{"formula": "CuAsO4", "sg": "I-4", "case": "neutral H interstitial, 24-atom cell", "xc": "DD-r²SCANH", "calculated maximum gap around the Fermi energy [eV]": 2.177, "calculated E_gap (HOMO-LUMO) [eV]": 2.177, "net magnetic moment of the simulation cell (spin only) [μB]": 1, "maximum local spin moment [μB]": 0.774}
{"formula": "Al2Fe3Si3", "sg": "P-1", "case": "Pd-on-Fe substitution (8-fold site), 1 in 12", "xc": "PBEsol", "net magnetic moment of the simulation cell (spin only) [μB]": 1.954, "maximum local spin moment [μB]": 0.424}
{"formula": "BiTi2Hf2Sb(100) surface", "sg": "I4mm", "case": "5.9 Å film", "xc": "PBEsol", "remark": "doubtful: the cells may differ in a second way, such as a distortion that only some of them made, so their differences needn't come from the stated change", "vacuum work function [eV]": 3.93}
{"formula": "Ir2LaB2N", "sg": "I4/mmm", "case": "P-on-N substitution, 1 in 5", "xc": "r²SCAN+D3(BJ)+SOC", "average DOS within approximately ±0.4 eV of the Fermi level [states/eV per atom]": 0.160}
{"formula": "Os2Ba6N6O", "sg": "R-3", "case": "neutral H interstitial, 30-atom cell", "xc": "HISS", "net magnetic moment of the simulation cell (spin only) [μB]": 7, "maximum local spin moment [μB]": 0.581}
{"formula": "In3BNP3", "sg": "Cm", "xc": "vdW-DF2", "formation energy per atom [eV atom⁻¹]": -0.03}
{"formula": "In5Ag2Sr", "case": "(010)-cut slab, about 12 Å thick (on the ordered crystal's own axes)", "xc": "PBEsol", "average DOS within approximately ±0.2 eV of the Fermi level [states/eV per atom]": 0.399}
{"formula": "CuSr2O3", "sg": "Immm", "case": "Re-on-Sr substitution, 1 in 10", "xc": "HSE06", "average DOS within approximately ±0.4 eV of the Fermi level [states/eV per atom]": 0.003}
{"formula": "WNbTiN3", "sg": "P-6", "case": "neutral N vacancy defect, 36-atom cell", "xc": "PBEsol", "average DOS within approximately ±0.4 eV of the Fermi level [states/eV per atom]": 0.221}
{"formula": "Co5MoCr2", "sg": "Cmmm", "xc": "PBEsol", "formation energy per atom [eV atom⁻¹]": 0.05}
{"formula": "Bi2HgSn2(001) surface", "sg": "P-1", "case": "11.5 Å film", "xc": "HSE12", "remark": "doubtful: it includes the strain energy of another functional's geometry", "surface energy γ [J/m2]": 0.39}
{"formula": "RhLaSiN(100) surface", "sg": "P4/nmm", "case": "5.9 Å film", "xc": "r²SCAN+SOC", "average DOS within approximately ±0.2 eV of the Fermi level [states/eV per atom]": 0.594}
{"formula": "Co5Rh3Ir2", "sg": "P3m1", "xc": "HSE06", "remark": "doubtful: the cell isn't fully relaxed", "average DOS within approximately ±0.4 eV of the Fermi level [states/eV per atom]": 0.462, "spin polarization near the Fermi level [%]": -6.45, "maximum local spin moment [μB]": 2.392}
{"formula": "AcFBrI", "sg": "R3m", "case": "atomically thin sheet, 3 layers", "xc": "HSE06+D3(BJ)", "conduction-band effective mass [m₀]": 0.52}
{"formula": "HfSe3", "case": "atomically thin sheet", "xc": "HSE06", "conduction band minimum below the vacuum level [eV]": 4.54}
{"formula": "Ti3CAsN", "sg": "P-3m1", "case": "S-on-N substitution, 1 in 8", "xc": "TASK", "average DOS within approximately ±0.4 eV of the Fermi level [states/eV per atom]": 0.373}
{"formula": "BaOsTeO6", "sg": "P312", "case": "neutral Li interstitial, 27-atom cell, from the pure elements", "xc": "PBEsol", "defect formation energy [eV]": -1.92}
{"formula": "TiFeAs", "sg": "P-62m", "xc": "r²SCAN", "crystal density [g/cm3]": 7.422, "nearest-neighbor distance averaged over all atoms [Å]": 2.440, "cell length a [Å]": 6.121, "unit cell dimension c [Å]": 3.695, "average distance d_avg from As to the 9 nearest atoms [Å]": 2.496}
{"formula": "Ga5Co6Ge(010) surface", "sg": "Cmmm", "case": "6.0 Å film", "xc": "HSE03", "calculated bandgap energy [eV]": 0.00}
{"formula": "Pt2Sn2HfS10", "sg": "P3m1", "case": "Sb-on-Sn substitution (site 1 of 2), 1 in 6", "xc": "LDA", "remark": "doubtful: it includes the strain energy of another functional's geometry", "energy of substitution [eV]": 0.98}
{"formula": "InGaSSe", "sg": "C2/m", "case": "Al substituting for Ga, 1 in 6", "xc": "HSE06+D3(BJ)", "calculated maximum gap around the Fermi energy [eV]": 1.884, "calculated E_gap (HOMO-LUMO) [eV]": 1.884}
{"formula": "Zn3CdMg3O7", "sg": "R3m", "case": "neutral Mg vacancy defect (site 1 of 3), 42-atom cell", "xc": "GAM", "remark": "doubtful: the moment doesn't fit the electron count, so bands are partly filled on this k-mesh", "net magnetic moment of the simulation cell (spin only) [μB]": 1.885, "maximum local spin moment [μB]": 0.405}
{"formula": "SnZrMg", "case": "(001)-cut slab, about 8 Å thick (on the ordered crystal's own axes), with Pb for the outermost Sn", "xc": "HSE06", "calculated bandgap energy [eV]": 0.00}
{"formula": "Ta4Mo3", "sg": "R3m", "case": "W substituting for Mo (next to 1 Mo and 7 Ta), 1 in 12", "xc": "PBEsol", "energy of substitution [eV]": 0.16}
{"formula": "Cd5Se4Te(100) surface", "sg": "I-4", "case": "14.6 Å film", "xc": "HSE06", "calculated direct band gap [eV]": 1.560, "experimental value": "CdSe0.8Te0.2 (alloy, P63mc): band gap 1.56 eV (film, optical absorption)"}
{"formula": "Ba3Au3Ag2", "sg": "Cmcm", "xc": "r²SCAN", "formation energy per atom [eV atom⁻¹]": -0.62}
{"formula": "Ti3W", "sg": "Cmcm", "case": "neutral W-on-Ti antisite (14-fold site), 32-atom cell, W-rich", "xc": "r²SCAN", "defect formation energy [eV]": 0.26}
{"formula": "Nb6CP2(110) surface", "sg": "C2/m", "case": "6.3 Å film", "xc": "HSEsol", "calculated bandgap energy [eV]": 0.00}
{"formula": "Fe3CoPt4", "sg": "P4/mmm", "xc": "HSE06", "remark": "doubtful: it includes the strain energy of another functional's geometry", "formation energy per atom [eV atom⁻¹]": -0.51}
{"formula": "RhHfGe", "sg": "P31m", "xc": "HSE06", "average DOS within approximately ±0.4 eV of the Fermi level [states/eV per atom]": 0.387}
{"formula": "Zn8CdSe9", "sg": "Cm", "case": "close pair", "xc": "r²SCAN", "pair interaction energy (negative = attractive) [eV]": 0.078}
{"formula": "Al2La2Se", "case": "(11-20)-cut slab, about 9 Å thick (on the ordered crystal's own axes)", "xc": "r²SCAN", "calculated bandgap energy [eV]": 0.00}